Calculated properties

[PBE] ordered Ga0.5Al0.5N (Pmc21), V_{Ga}^{0}, 32-atom host supercell: mean radial displacement of the defect's first coordination shell (positive outward) = 0.184 Å, greatest distance moved by any host atom = 0.206 Å
[r2SCAN] Ta2W2CN3 (P3m1): D(E) averaged from about 0.2 eV below to about 0.2 eV above EF = 0.237 states/eV per atom
[LAK] ordered Sc0.5Ga0.5N (P3m1), (11-20)-oriented surface, 5.0 Å slab (remark: doubtful: it includes the strain energy of another functional's geometry): surface energy = 1.60 J m-2
[PBE] B2 YAu (Pm-3m), (110)-oriented surface, 7.6 Å slab: surface energy = 0.96 J m-2
[r2SCAN] fluorite-type CoSi2 (Fm-3m), (111) surface, 12.3 Å film: D(E) averaged from about 0.2 eV below to about 0.2 eV above EF = 0.498 states/eV per atom
[HSE06] ordered Si0.5Sn0.5 (Pmma): calculated Eg (direct) = 0.191 eV
[SevenNet-l3i5+D3(BJ) (machine-learned potential)] BiSb3Se3Te3 (Cm): average volume per atom = 29.6 Å^3/atom
[PBE] CoNiSi4 (R-3m), (11-20)-oriented surface, 5.7 Å slab: D(E) averaged from about 0.2 eV below to about 0.2 eV above EF = 0.588 states/eV per atom
[rev-vdW-DF2] α-tin monoxide, In_{Sn}, substitution level 1/16: D(E) averaged from about 0.4 eV below to about 0.4 eV above EF = 0.095 states/eV per atom
[r2SCAN] Nb2CP (P63/mmc), neutral P vacancy, 32-atom cell, from the pure elements: ΔEf = 2.56 eV
[PBEsol] Mn2NiSi (I-4m2) (remark: doubtful): D(E) averaged from about 0.2 eV below to about 0.2 eV above EF = 0.778 states/eV per atom, mean magnitude of the group velocity on the Fermi surface = 1.799 10⁵ m/s, spin polarization around the Fermi energy = 3.61 %, largest on-site spin moment = 1.810 μ_B
[RPBE] layered lithium cobalt oxide: average volume per atom = 8.5 Å^3/atom; vs experimental value: volume 8.06 Å³/atom (diffraction)